Calculated properties

DFT-PBE run on hcp aluminum in P6₃/mmc, biaxially strained by -1.6% in the (0001) plane (remark: without LO-TO splitting) finished: maximum zone-center phonon frequency (no LO-TO splitting) = 308 cm^-1
DFT-PBEsol run on HfGe₅N₈ in I4̄ finished: computed band gap = 1.47 eV
DFT-PBEsol run on WS₂ (tungsten disulfide), 2D sheet, uniaxially strained in-plane by +2%, normal to a shortest lattice vector, remaining dimensions unchanged finished: strain energy = 5.103 meV atom⁻¹, uniaxial stress (tension positive) = 2.900 N/m
SevenNet-l3i5 (machine-learned potential) run on Sc₂GaAlO₆ in P6̄m2, +1.6% [0001] uniaxial strain, lateral dimensions fixed finished: strain energy = 2.277 meV atom⁻¹, σ (uniaxial, tension positive) = 4.096 GPa
r2SCAN+D4 run on wurtzite GaP in P63mc finished: volume = 20.0 Å3/atom [expt.: GaP (F-43m): volume 20.24 Å³/atom (diffraction)]
DFT (LDA) run on HfTiTaN3 in P-3m1, +1.5% biaxial strain in the (0001) plane, other dimensions held (remark: doubtful) finished: strain energy = 10.10 meV atom⁻¹
DFT-PBE run on tetragonal SrZrO3 in I4/mcm, -1.6% uniaxial strain along [001] finished: volume = 14.1 Å3/atom [expt.: unstrained SrZrO3 (Pnma): volume 13.79 Å³/atom (diffraction)]
WC run on KLaNb₂O₆ in P4/mmm finished: average DOS within approximately ±0.2 eV of the Fermi level = 0.290 states/eV per atom
PBE+U run on LiMg₂Mn₃O₈ in R3m finished: volume = 10.6 Å3/atom
DFT (LDA) run on In₂Ag₃Ge₂ in C2/m (remark: doubtful: it relaxed to a cell whose proportions differ from the given one's by over 8%) finished: average DOS within approximately ±0.2 eV of the Fermi level = 0.307 states/eV per atom
DFT-PBE run on CdZnSe₂ in P4̄m2 finished: D_calc = 5.256 g/cm³, mean nearest-neighbour (NN) spacing = 2.544 Å, lattice parameter along the a axis = 4.198 Å, c lattice constant = 6.018 Å, average Se-site bond length (4 nearest neighbors) = 2.585 Å
MACE-MPA-0 (machine-learned potential) run on SrCaRh₃O₈ in R3m finished: lowest Γ-point phonon frequency excluding acoustic modes (imaginary reported as negative) = 115.5 cm^-1
DFT (LDA) run on Li6Pb5Al in P3m1 finished: computed band gap = 0.00 eV
r2SCAN+D3(BJ) run on ZrGeO₄ (zirconium germanate) in Cmmm finished: hole effective mass (harmonic mean over directions) = 1.701 m₀, GH = 116.4 GPa, Young's modulus (Voigt–Reuss–Hill average) = 299.4 GPa, ν (Hill average) = 0.287, polycrystalline P-wave velocity = 8.254 km/s
optB88-vdW run on MnNi₃ in Pm3̄m finished: average DOS within approximately ±0.2 eV of the Fermi level = 1.062 states/eV per atom, mean Fermi velocity ⟨vF⟩ = 2.545 10⁵ m/s, spin polarization around the Fermi energy = 7.18 %, largest single-site spin moment (m_max) = 3.212 μB [expt.: ordered moment 3.2 μB (for Mn, ordered alloy)]
MS2 run on alpha-lithium gallate in R3̄m finished: computed band gap = 4.33 eV [expt.: LiGaO2 (orthorhombic, Pna21): band gap 5.6 eV]